Computed values

crystal & symmetry & system & functional & result & experimental value \\
\hline
body-centered cubic W & - & - & DFT-PBEsol & mean atomic volume 15.7 Å³ per atom & volume = 15.85 Å³/atom (diffraction) \\
α-CuInSe2 & - & (110) face, 8.1 Å thin film & DFT-PBEsol & EA 4.39 eV & CuInSe2 (I-42d): electron affinity = 4.58 eV \\
Ti2SSe3 & P3m1 & - & PBE+D3(BJ) & average DOS within approximately ±0.4 eV of the Fermi level 0.406 states/eV per atom & - \\
InB2P3 & Imm2 & (100) surface, 6.8 Å film & PBEsol+D3(BJ) & EA 4.68 eV & - \\